Q: What does DFT (r2SCAN) give for BaAlSi (space group P-6m2)?
A: The average volume per atom is 28 Å^3/atom.

Task: estimate the DFT-PBEsol result for Cd1 Hg1 Mg3 S1 Se4 (space group #6).
Answer: average volume per atom 26 Å^3/atom

Task: estimate the MACE-MPA-0 (machine-learned potential) result for Al1 Ga1 In2 O6 (space group #146).
Answer: average volume per atom 11 Å^3/atom

Q: What does DFT (r2SCAN) give for Ge3Si7C2 (space group Cm)?
A: The average volume per atom is 17 Å^3/atom.

Task: estimate the DFT-PBE result for Mg1 Se1 Sr1 Te1 (space group #160).
Answer: average volume per atom 29 Å^3/atom

Q: What does MACE-MPA-0+D3(BJ) (machine-learned potential) give for Al1 Ga1 N3 Y1 (space group #8)?
A: The average volume per atom is 13 Å^3/atom.

Q: What does DFT-PBEsol give for Hg3 S1 Se2 Te1 Zn1 (space group #6)?
A: The average volume per atom is 28 Å^3/atom.

Measurements on ZnGeAs2 (I-42d) find a volume of 22.40 Å³/atom (diffraction).
Q: What does MACE-MPA-0 (machine-learned potential) give for chalcopyrite ZnGeAs2?
A: The average volume per atom is 23 Å^3/atom.

Q: What does DFT-PBE give for Ge3 Pd2 Pt4 (space group #38)?
A: The average volume per atom is 16 Å^3/atom.

Task: estimate the DFT-PBEsol result for S4 Sn1 Ti1 (space group #74).
Answer: average volume per atom 21 Å^3/atom

Task: estimate the DFT-PBEsol result for Al2 Pt1 Th1 (space group #63).
Answer: average volume per atom 20 Å^3/atom

Task: estimate the PET-OMAD-S (machine-learned potential) result for Ge1 O4 Sn1 (space group #65).
Answer: average volume per atom 11 Å^3/atom

Measurements on YCu2 (Imma) find a volume of 18.07 Å³/atom (diffraction).
Q: What does DFT (r2SCAN) give for YCu2 (space group Imma)?
A: The average volume per atom is 18 Å^3/atom.

As measured, BaTiO3 (Pm-3m) has a volume of 13.14 Å³/atom (298 K, diffraction).
Q: What does rigid-ion Morse (force field) give for cubic BaTiO3 (space group Pm-3m)?
A: The average volume per atom is 13 Å^3/atom.

Experiment gives C1 Zr1 (Fm-3m) a volume of 12.98 Å³/atom (298 K, diffraction).
Q: What does DFT-PBE give for C1 Zr1 (space group #160)?
A: The average volume per atom is 13 Å^3/atom.

As measured, GaN (P63mc) has a volume of 11.52 Å³/atom (diffraction).
Q: What does DFT-PBE give for beta-GaN?
A: The average volume per atom is 12 Å^3/atom.

Q: What does DFT-PBE give for Al1 In2 N3 (space group #36)?
A: The average volume per atom is 14 Å^3/atom.

Q: What does PET-MAD-S 1.6 (machine-learned potential) give for B2 In1 N3 (space group #8)?
A: The average volume per atom is 11 Å^3/atom.

Task: estimate the r2SCAN+D3(BJ) result for S1 Se3 W2 (space group #12).
Answer: average volume per atom 20 Å^3/atom

Task: estimate the SevenNet-l3i5 (machine-learned potential) result for Ba2 O12 Pb1 Sn1 Ti4 (space group #38).
Answer: average volume per atom 15 Å^3/atom

Task: estimate the PET-MAD-S 1.6 (machine-learned potential) result for Al7 Ga1 (space group #166).
Answer: average volume per atom 16 Å^3/atom

Task: estimate the DFT-PBE result for Hf1 O6 Pb2 Zr1 (space group #160).
Answer: average volume per atom 15 Å^3/atom

Measurements on Cl4 K2 Pd1 (P4/mmm) find a volume of 28.77 Å³/atom (diffraction).
Q: What does PET-MAD-S 1.6 (machine-learned potential) give for Cl4 K2 Pd1 (space group #123)?
A: The average volume per atom is 29 Å^3/atom.

Task: estimate the SevenNet-l3i5 (machine-learned potential) result for C2 Si3 Sn1 (space group #150).
Answer: average volume per atom 15 Å^3/atom

Q: What does PET-OMAD-S (machine-learned potential) give for Hf1 O4 Ti1 (space group #119)?
A: The average volume per atom is 13 Å^3/atom.

Task: estimate the DFT-PBEsol result for La1 Si2 Ti1 (space group #31).
Answer: average volume per atom 19 Å^3/atom

Task: estimate the PET-MAD-S 1.6 (machine-learned potential) result for C1 N1 Sc2 (space group #123).
Answer: average volume per atom 12 Å^3/atom

Task: estimate the DFT-PBE result for Si2GeSn (space group R3m).
Answer: average volume per atom 25 Å^3/atom

Task: estimate the GFN1-xTB (tight binding) result for SnPbC2Si12 (space group R3m).
Answer: average volume per atom 20 Å^3/atom

Q: What does DFT-PBEsol give for PdPtSiGe (space group Pmc21)?
A: The average volume per atom is 15 Å^3/atom.

Q: What does MACE-MPA-0 (machine-learned potential) give for Ga2 Nb1 Ti1 (space group #47)?
A: The average volume per atom is 16 Å^3/atom.

Q: What does PBE+D3(BJ) give for Bi1 Cl1 In1 P1 (space group #160)?
A: The average volume per atom is 27 Å^3/atom.